First-principles data

Compound, Space group, Case, observed, Functional, Result
VWCrN3, P3m1, "C substituting for N (next to 3 Cr and 3 W), 16.7% C", -, r²SCAN, "unit-cell edge length a 2.792 angstrom; c-axis length 8.043 angstrom; ⟨dNN⟩ (dopant site, 6-fold coordination) 2.103 angstrom; volume change per atom 0.214 %"
NiAs, -, "film with its surfaces parallel to the (112̄0) planes, about 7 Å thick", -, GGA-PBE, unit-cell edge length a 5.040 angstrom; lattice parameter b 6.334 angstrom; avg. NN distance rNN 2.358 angstrom; distance between the outermost atomic planes 5.580 angstrom
AlGa3P4, P-42m, "As substituting for P, under +2.4% of biaxial strain in the (001) plane, 1 in 16", -, GGA-PBEsol, "unit-cell edge length a 5.576 angstrom; c-axis length 5.349 angstrom; ⟨dNN⟩ (dopant site, 4-fold coordination) 2.447 angstrom; volume change per atom 0.443 %"
Ge₂Sb₂Te₅, No. 8, -, Ge2Sb2Te5 (phase not stated): density 6.15 g/cm³ (approximate), GGA-PBEsol, unit-cell edge length a 13.36 angstrom; lattice parameter b 6.010 angstrom; c-axis length 9.436 angstrom; volumetric mass density 6.333 g/cm³; avg. NN distance rNN 2.849 angstrom; lattice parameter β (conventional cell) 134.7 deg
La₃Sc, No. 44, -, -, r²SCAN, unit-cell edge length a 3.725 angstrom; lattice parameter b 11.76 angstrom; c-axis length 6.278 angstrom
W2MoGe2Si4, Fmm2, -, -, r²SCAN, unit-cell edge length a 4.597 angstrom; lattice parameter b 13.78 angstrom; c-axis length 7.934 angstrom
IrCoCuAl₃, No. 99, -, -, r²SCAN, unit-cell edge length a 2.926 angstrom; c-axis length 8.836 angstrom
BAl₃N₄, No. 215, "point defect Si_{B}, 1 in 4", -, DFT-LDA, "unit-cell edge length a 4.200 angstrom; ⟨dNN⟩ (dopant site, 4-fold coordination) 1.773 angstrom; volume change per atom 2.296 %"
anatase TiO2, I41/amd, "Ga substituting for Ti, 1 in 10", -, GGA-PBEsol, "unit-cell edge length a 3.779 angstrom; c-axis length 9.547 angstrom; ⟨dNN⟩ (dopant site, 6-fold coordination) 1.970 angstrom; volume change per atom 0.114 %"
Cu₂InScO₄, No. 10, "point defect Cd_{In}, 1 in 4", -, GGA-PBEsol, "unit-cell edge length a 5.651 angstrom; lattice parameter b 3.248 angstrom; c-axis length 6.017 angstrom; ⟨dNN⟩ (dopant site, 6-fold coordination) 2.294 angstrom; volume change per atom 0.417 %"
Rb₄MoS₄, No. 215, -, -, GGA-PBE, unit-cell edge length a 6.761 angstrom; volumetric mass density 3.042 g/cm³; avg. NN distance rNN 2.791 angstrom; average S nearest-neighbor distance 2.324 angstrom
PbSrHfTiO₆, No. 25, -, -, GGA-PBEsol, unit-cell edge length a 5.616 angstrom; lattice parameter b 5.639 angstrom; c-axis length 4.154 angstrom
KLuS₂, No. 12, "point defect P_{S}, under -1.5% of biaxial strain in the (10-10) plane, 1 in 18", -, GGA-PBEsol, "unit-cell edge length a 6.858 angstrom; lattice parameter b 3.850 angstrom; c-axis length 7.462 angstrom; ⟨dNN⟩ (dopant site, 3-fold coordination) 2.703 angstrom; volume change per atom 0.401 %"
4H-Ge, No. 194, -, "a = 3.99, c = 13.107 Å (4-layer polytype, powder X-ray diffraction refinement)", r²SCAN, unit-cell edge length a 4.003 angstrom; c-axis length 13.13 angstrom
InAlS₃, No. 148, -, -, GGA-PBE, unit-cell edge length a 6.344 angstrom; c-axis length 17.30 angstrom; volumetric mass density 3.933 g/cm³; avg. NN distance rNN 2.449 angstrom; closest atom–atom distance 2.422 angstrom
Ga2TeSe, R3m, "As substituting for Te, under -1% of biaxial strain in the (0001) plane (on the ordered crystal's own axes), 1 in 7", -, PBE+D3(BJ), "unit-cell edge length a 3.899 angstrom; c-axis length 24.06 angstrom; ⟨dNN⟩ (dopant site, 3-fold coordination) 2.438 angstrom; volume change per atom -1.764 %"